| Compound | Symmetry | Case | experiment | Theory | Remark | Result |
|---|---|---|---|---|---|---|
| CuZn3S4 | P-43m | - | - | PBEsol | - | computed band gap Eg 0.0 eV |
| PdTe | Fm-3m | - | - | rSCAN | - | density of states within about 0.2 eV of the Fermi energy 0.580 states/eV per atom; average electron speed at the Fermi level 9.913 10⁵ m/s; ΔE relative to P63/mmc 72.59 meV/atom |
| C2Cl2FNS | P212121 | +3.6% biaxial strain in the (001) plane | unstrained C2Cl2FNS (P212121): volume 20.56 Å³/atom (193 K, diffraction) | HSE06+D3 | - | cell volume per atom 22 Å3/atom |
| IrTa | Pm-3m | - | - | r2SCAN | - | formation energy -0.3 eV/atom |
| α-oxygen (O) | - | -1.5% biaxial strain in the (100) plane | - | rVV10+SOC | - | highest spin magnetic moment among all atomic sites 0.809 Bohr magnetons; maximum absolute site-resolved orbital moment m_orb 0.001 Bohr magnetons |
| ordered MoS0.5Te1.5 | Pm | - | - | r2SCAN+rVV10 | - | cell volume per atom 24 Å3/atom |
| Pb2Mg2SSe3 | P4mm | +3% biaxial strain in the (110) plane, other dimensions held | - | LDA | - | computed band gap Eg 0.8 eV |
| Ti2ZrHfS4Se4 | C2/m | at 1 GPa | - | SCAN+rVV10 | - | computed band gap Eg 0.0 eV |
| TiRbBr3 | P63/mmc | - | - | PBEsol | - | cell volume per atom 29 Å3/atom |
| TiVO3 | R3c | - | - | PBEsol | not the ground state | highest spin magnetic moment among all atomic sites 1.028 Bohr magnetons |
| WCuS4 | P2/c | - | - | PBEsol | - | cell volume per atom 17 Å3/atom |
| C10H14FeN4O12 | P-1 | at 2 GPa | - | HSE06 | - | highest spin magnetic moment among all atomic sites 3.602 Bohr magnetons |
| CsVCl6 | F-43m | - | - | HISS | doubtful | orientationally averaged effective hole mass (harmonic average) 2.728 m0 |
| Li3N | P6/mmm | - | refractive index 2.12 (at 589 nm) | PBEsol | doubtful | ε∞ (isotropic average) 5.979; mean long-wavelength refractive index 2.445 |
| Pt7Ge2Si2 | P3m1 | - | - | PBEsol | - | density of states within about 0.4 eV of the Fermi energy 0.355 states/eV per atom |
| CO2 | P42/mnm | - | CO2 (Pa-3): volume 14.82 Å³/atom (150 K, diffraction) | rVV10 | - | cell volume per atom 14 Å3/atom |